{"formula": "Y3MoO6", "sg": "R-3", "xc": "HISS", "volume [Å³ per atom]": 14.0}
{"formula": "FrLuTe2", "sg": "P6_3/mmc", "xc": "r2SCAN", "lowest optical phonon at the zone centre (negative if imaginary) [cm⁻¹]": 24.74, "mean electronic relative permittivity": 6.046, "long-wavelength refractive index (mean over directions)": 2.459, "birefringence (extraordinary less ordinary index)": -0.180}
{"formula": "HgZn2CdSSe3", "sg": "Cm", "case": "(001) biaxial strain, ε = +1.5%", "xc": "HSE06", "lowest optical phonon at the zone centre (negative if imaginary) [cm⁻¹]": 32.32}
{"formula": "Ga4Se3S5", "sg": "P1", "xc": "r2SCAN", "volume [Å³ per atom]": 24.1}
{"formula": "BaO", "sg": "P4_2/mnm", "xc": "PBEsol", "lowest optical phonon at the zone centre (negative if imaginary) [cm⁻¹]": 28.39}
{"formula": "Sr2RuAlO6", "sg": "Fm-3m", "xc": "LDA", "remark": "not the ground state", "density of states within about 0.2 eV of the Fermi level [states/eV per atom]": 0.505, "spin polarisation near the Fermi level [%]": -2.79, "largest spin moment on one atom [μB]": 0.979}
{"formula": "Ca2Sb2O7", "sg": "P-1", "xc": "PBEsol", "lowest optical phonon at the zone centre (negative if imaginary) [cm⁻¹]": 61.62, "mean electronic relative permittivity": 3.654, "long-wavelength refractive index (mean over directions)": 1.911}
{"formula": "NbRu5", "sg": "Cmmm", "xc": "r²SCAN+rVV10", "volume [Å³ per atom]": 14.2}
{"formula": "Ba3SrSn2S8", "sg": "C2", "xc": "r2SCAN", "remark": "without LO-TO splitting", "highest zone-center phonon [cm⁻¹]": 355}
{"formula": "Zr2Se", "sg": "P4/nmm", "xc": "HSE12s+SOC", "volume [Å³ per atom]": 21.3, "expt.": "Zr2Se (Pnnm): volume 19.91 Å³/atom (diffraction)"}
{"formula": "BaAg2Sn2", "sg": "I4/mmm", "case": "(100) biaxial strain, ε = +0.75%", "xc": "HSE06", "volume [Å³ per atom]": 27.5, "expt.": "unstrained BaAg2Sn2 (I4/mmm): volume 26.26 Å³/atom (diffraction)"}
{"formula": "SrAuAs", "sg": "P63/mmc", "xc": "r2SCAN", "remark": "without LO-TO splitting", "highest zone-center phonon [cm⁻¹]": 158}
{"formula": "LaSbS2F2", "sg": "Pmn21", "case": "+1.5% biaxial strain in the (001) plane", "xc": "PBEsol", "lowest optical phonon at the zone centre (negative if imaginary) [cm⁻¹]": -53.43, "mean electronic relative permittivity": 7.084, "long-wavelength refractive index (mean over directions)": 2.662}
{"formula": "Be2Zn2SeTe3", "sg": "Cm", "xc": "PBEsol", "volume [Å³ per atom]": 23.4}
{"formula": "HfRuIrTl", "sg": "F-43m", "xc": "PBEsol", "volume [Å³ per atom]": 16.8}
{"formula": "Hg2Cd3S2Te3", "sg": "Imm2", "xc": "r2SCAN", "remark": "doubtful: the gap is so narrow that the bands may be inverted", "hole mass (harmonic mean over directions) [m_e]": 0.090}